Simulation summary

ordered K0.75Na0.25Hg2 in P3m1 | PET-OMat-S (machine-learned potential) (remark: without LO-TO splitting) | top optical phonon: 117 cm-1
Cd3ZnSe2Te2 in Cm, -2% uniaxial strain along [001] | LDA | volume: 28.6 Å³/atom
ferroelectric orthorhombic ZrO2, -0.5% biaxial strain in the (001) plane | LDA | hole mass (harmonic mean over directions): 1.957 m_e
Cd2Zn3Se4Te in Imm2, +3% biaxial strain in the (001) plane | LDA (remark: doubtful: the gap is so narrow that the bands may be inverted) | mean electron mass: 0.04 m_e
rhombohedral LaGaO3, +0.75% biaxial strain in the (0001) plane | PET-OMAD-S (machine-learned potential) | volume: 12.1 Å³/atom; vs lab value: unstrained LaGaO3 (R-3c): volume = 11.91 Å³/atom (diffraction)
ordered Ge0.875Si0.125 in P3m1, -1.5% uniaxial strain along [11-20] | PBE (remark: doubtful: the gap is so narrow that the bands may be crossed or inverted) | computed smallest direct gap: 0.045 eV
MnCoAlSi in F-43m | vdW-DF-C09 | volume: 11.1 Å³/atom
Mg2HgPAs in P3m1 | PBE | lowest optical phonon at the zone centre (negative if imaginary): 84.87 cm⁻¹